DFT results

According to evGW0@r2SCAN, CH$_3$SiNO (space group Pnma, #62) (at 6 GPa) has a calculated E$_{gap}$ of 8.71 eV.
At the HSE06@PBE level, a sheet of Cd2SSe shows a calculated E$_{gap}$ of 0.87 eV.
At the hybrid DFT (HSE06) level, AuMgBa (space group P$\bar{6}$2m, #189) (+3% uniaxial strain along [11-20]) shows a calculated E$_{gap}$ of 0.00 eV.
According to HSE06+D3, C2HgN2O2 (space group Cmce) has a calculated E$_{gap}$ of 5.04 eV. Experiment gives it an optical gap of 4.4 eV (optical measurement).
At the DFT-LDA level, SnAu$_2$Ag$_5$Sb (space group Imm2, #44) (on the lattice of In5Au2SnSb) shows a calculated E$_{gap}$ of 0.00 eV.
According to r2SCANh, InTaP2O8 (space group C2/m) has a calculated E$_{gap}$ of 3.80 eV.
At the HSE12 level, PtP (space group R$\bar{3}$m, #166) shows a calculated E$_{gap}$ of 0.00 eV.
At the r2SCAN50 level, ordered TiPtS$_3$Te$_{0.5}$Se$_{0.5}$ (space group P1, #1) shows a calculated E$_{gap}$ of 2.57 eV.
According to BEEF-vdW, Co5Al6 (space group Immm) has a calculated E$_{gap}$ of 0.00 eV.
At the hybrid DFT (HSE06) level, ordered Sc$_{0.75}$Al$_{0.25}$N (space group C2/m, #12) shows a calculated E$_{gap}$ of 1.34 eV.
At the evGW0@r2SCAN level, Bi$_4$Pt$_4$Ti$_3$ (space group I$\bar{4}$2m, #121) (-2% biaxial strain in the (100) plane) shows a calculated E$_{gap}$ of 0.63 eV.
At the DFT (r2SCAN) level, infinite-layer NiLaO$_2$ shows a calculated E$_{gap}$ of 0.00 eV.
According to WC, lead-tin yellow type I (space group I4/mmm, #139) (at 3 GPa) has a calculated E$_{gap}$ of 2.05 eV.
According to DFT (r2SCAN), Ni4P2O9 (space group Pnma) has a calculated E$_{gap}$ of 1.34 eV.
At the hybrid DFT (HSE06) level, Al$_2$Cu$_2$IrPt (space group Fmm2, #42) shows a calculated E$_{gap}$ of 0.00 eV.
According to DFT (r2SCAN), G-phase Al$_{12}$Mn (at 10 GPa) has a calculated E$_{gap}$ of 0.00 eV.
According to DFT (r2SCAN), Ir$_2$Ti (space group Fd$\bar{3}$m, #227) has a calculated E$_{gap}$ of 0.00 eV.
At the HISS level, L10 RhV (+2% uniaxial strain along [100]) shows a calculated E$_{gap}$ of 0.00 eV.
According to HSE06@PBE, zinc sulphide (space group P6$_3$/mmc, #194) has a calculated E$_{gap}$ of 1.34 eV. Experimentally, ZnS (zinc blende, F-43m) has a band gap of 3.68 eV (direct, bulk).
At the r2SCAN-L level, Ir$_3$Mo (space group P6$_3$/mmc, #194) (-1.5% uniaxial strain along [1-100]) shows a calculated E$_{gap}$ of 0.00 eV.
According to GAM, Ti2GaC (space group R3m) (+2% uniaxial strain along [1-100]) has a calculated E$_{gap}$ of 0.00 eV.
According to DFT (PBEsol), ZnPdRuSr$_2$ (space group Imm2, #44) has a calculated E$_{gap}$ of 0.00 eV.
At the rev-vdW-DF2 level, Ni$_2$Ru$_3$Mo (space group Amm2, #38) shows a calculated E$_{gap}$ of 0.00 eV.
According to HISS+SOC, Al$_5$Rh$_2$Ta (space group I4/mmm, #139) (at 6 GPa) has a calculated E$_{gap}$ of 0.00 eV.